Task: estimate the DFT-PBEsol result for a substitutional Ag impurity at the Pt site (Ag_Pt) (next to 4 Mg and 8 Pt) in MgPt3 (Cmmm, #65) (8.33% Ag).
Answer: N(E) within ~0.4 eV of E_F 0.604 states/eV per atom

Q: What does DFT-PBEsol give for double perovskite LiLa2ReO6(0 1 0) surface (8.5 Å film)?
A: The valence band maximum below the vacuum level is 4.3 eV.

Q: What does r2SCAN+D3(BJ)-ATM give for neutral interstitial B (B_i) in Sr2CaCu2 (P4/mbm, #127) (30-atom cell, from the pure elements)?
A: The energy of formation is 1.0 eV.

Q: What does DFT (r2SCAN) give for a substitutional S impurity at the N site (S_N) (site 3 of 3) in Mg3MoN4 (Pmn21, #31) (1 in 16)?
A: The lattice parameter a is 6.789 Å, the cell length b is 5.895 Å, the c-axis length is 5.298 Å, the doped-site bond distance d_avg, averaged over the 4 nearest neighbours is 2.382 Å and the volume change per atom is 3.926 %.

Q: What does GLLB-SC give for TlAsS2 (P-1, #2)?
A: The theoretical bandgap is 1.9 eV.
In the lab, TlAsS2 (lorandite, P21/c) shows a band gap of 1.8 eV.

Q: What does r2SCAN-L give for a substitutional Sn impurity at the Ge site (Sn_Ge) in SrAuCuGe2 (I-4m2, #119) (1 in 10) (remark: doubtful: it includes the strain energy of another functional's geometry)?
A: The ΔE_sub is 0.0 eV.

Q: What does TM give for Sc3Pd2Cu(1 1 0) surface (P4/mmm, #123) (4.6 Å film)?
A: The theoretical bandgap is 0.0 eV.

Task: estimate the DFT-PBEsol result for the (010) surface of Ru2Co3Ni2 (Cm) (5.3 Å film).
Answer: net magnetization 0.8 μB/atom

Task: estimate the DFT (r2SCAN) result for Zr4CoPt (I422).
Answer: mean atomic volume 19 Å3/atom

Task: estimate the hybrid DFT (HSE06) result for Mg6AuBi2(10-10) surface (P-62m, #189) (13.2 Å film).
Answer: theoretical bandgap 0.0 eV

Task: estimate the WC result for a two-dimensional crystal of GeSe (R-3m, #166) (3 layers) (remark: doubtful).
Answer: valence band maximum below the vacuum level 4.0 eV
As measured, GeSe (orthorhombic (GeS-type, Pnma)) has an ionisation energy of 5.47 eV (photoemission).

Q: What does HSE12s give for a neutral Ni vacancy in Ni2Si3 (P63/mmc) (40-atom cell)?
A: The N(E) within ~0.4 eV of E_F is 0.220 states/eV per atom.

Q: What does DFT-PBEsol give for a neutral Sc-on-Ge antisite (Sc_Ge) in Sc5Ge2Te2 (Cmce, #64) (36-atom cell, from the pure elements)?
A: The energy of formation is 3.7 eV.

Task: estimate the DFT (LDA) result for a neutral Si vacancy (site 1 of 2) in a sheet of SiAs2 (48-atom cell, As-rich) (remark: doubtful: it includes the strain energy of another functional's geometry).
Answer: energy of formation 2.5 eV

Task: estimate the DFT-PBEsol result for a substitutional Hf impurity at the Pd site (Hf_Pd) in delafossite PdCoO2 (1 in 7).
Answer: N(E) within ~0.4 eV of E_F 0.295 states/eV per atom

Task: estimate the PBE0 result for ordered LiAl0.5Ga0.5Te1.25Se0.75 (P1, #1) (remark: doubtful: it includes the strain energy of another functional's geometry).
Answer: energy relative to the composition-weighted average of Li2AlGaTe4 and Li2AlGaSe4 in their Pc forms 8.703 meV atom⁻¹